Calculated properties

orthorhombic Sr7Pd2Ag2 [#44], neutral Ag vacancy defect (8-fold site), 33-atom supercell, elemental reference states / SOGGA (remark: doubtful: it includes the strain energy of another functional's geometry) / formation energy 0.44 eV
rocksaline MgMoN2, substitutional Ca impurity at the Mg site, site fraction 1/8 / DFT-HSE06 / calculated widest gap near the Fermi level 1.148 eV / calculated gap between filled and empty levels 1.148 eV
bcc Au, substitutional Y atom, site fraction 1/32 / DFT-HSE06 / density of states within about 0.4 eV of the Fermi level 0.221 states/eV per atom
cubic V4PS8 [#216], neutral vanadium vacancy defect, 26-atom simulation cell / DFT-PBEsol / density of states within about 0.4 eV of the Fermi level 0.547 states/eV per atom / spin polarisation near the Fermi level -9.46 % / net spin moment of the cell 2.852 μB / largest spin moment on one atom 0.544 μB
tetragonal AgCuAl2Te4 [#121] / DFT-r2SCAN / elastic constant C33 70.45 GPa / elastic constant C44 28.08 GPa / Poisson's ratio (Hill average) 0.321 / longitudinal speed of sound in a polycrystal 3.922 km/s / transverse speed of sound in a polycrystal 2.016 km/s / elastic Debye temperature 218.9 K
trigonal YPdSn [#157], neutral Sn-on-Pd antisite defect (next to 3 Sn and 6 Y), 27-atom supercell, elemental reference states / r²SCAN+SOC / formation energy 1.67 eV
orthorhombic SrScCuTe3 [#63] / SevenNet-l3i5 (machine-learned potential) / lowest optical phonon at the zone centre (negative if imaginary) 29.39 cm⁻¹
hexagonal CoNi2InSb [#187], neutral Sb vacancy defect, 30-atom supercell, elemental reference states / DFT-HSE06 (remark: doubtful: it includes the strain energy of another functional's geometry) / formation energy -2.48 eV
cubic Pt7Cu [#225], substitutional Na impurity at the Cu site, site fraction 1/4 / vdW-DF3-opt2 / density of states within about 0.4 eV of the Fermi level 1.155 states/eV per atom
trigonal ScTlGeCl6(11-20) surface [#149], d_slab = 13.4 Å / DFT-HSE06 / electron affinity 2.94 eV
tetragonal CdZn2SeTe2(1 0 0) surface [#119], d_slab = 8.6 Å / DFT-r2SCAN / calculated smallest direct gap 1.756 eV
orthorhombic Zn3V2O8 [#64], substitutional W impurity at the Zn site (site 2 of 2), site fraction 1/6 / DFT-HSE06 / calculated widest gap near the Fermi level 1.706 eV / calculated gap between filled and empty levels 0.575 eV / net spin moment of the cell 4 μB / largest spin moment on one atom 0.832 μB [measured: undoped Zn3V2O8 (Cmce): band gap 2.96 eV (powder, UV-vis absorption edge with integrating sphere)]
rhombohedral Hf4Zr3Ti3Rh2 [#166] / WC / density of states within about 0.4 eV of the Fermi level 1.167 states/eV per atom
cubic ScRuGa3 [#221], substitutional Cd impurity at the Ga site (14-fold site), site fraction 1/18 / DFT (LDA) / density of states within about 0.4 eV of the Fermi level 0.398 states/eV per atom
tetragonal SrPtAl6 [#123] / DFT-PBEsol / volume 19.7 Å³ per atom
tetragonal Ni2AgAl3 [#123] / MACE-MPA-0 (machine-learned potential) / bulk modulus 125 GPa
fcc Pd, substitutional Sb atom, site fraction 1/27 / DFT-r2SCAN / substitution energy -2.10 eV
trigonal CoGa2Al6 [#157], neutral Al-on-Ga antisite defect, 54-atom supercell, elemental reference states / DFT-HSE06 (remark: doubtful: it includes the strain energy of another functional's geometry) / formation energy 0.27 eV
CsCl-type CaHg [Pm-3m], (110) surface, 13.1 Å film / DFT-r2SCAN / work function 3.20 eV
monoclinic ordered GaTe0.5Se0.5 [#12], 2D form, layer count 1 / r²SCAN+D3(BJ) / cleavage energy 0.25 J/m²
tetragonal Bi2CuO4(1 0 0) surface [#139], d_slab = 5.9 Å / r²SCAN+SOC / density of states within about 0.2 eV of the Fermi level 0.233 states/eV per atom
monoclinic PdNiAu2Sn6 [#14] / DFT-PBEsol / density of states within about 0.4 eV of the Fermi level 0.408 states/eV per atom
rhombohedral KAcSeTe [#160] / HSE12 / calculated band gap 3.01 eV
TaWS2Se2, neutral S vacancy defect (next to 2 Ta and 1 W) in a sheet, 36-atom simulation cell / DFT-PBEsol (remark: doubtful: the average over energy may be far from the value at the Fermi level itself, and can even change the other way) / density of states within about 0.4 eV of the Fermi level 0.417 states/eV per atom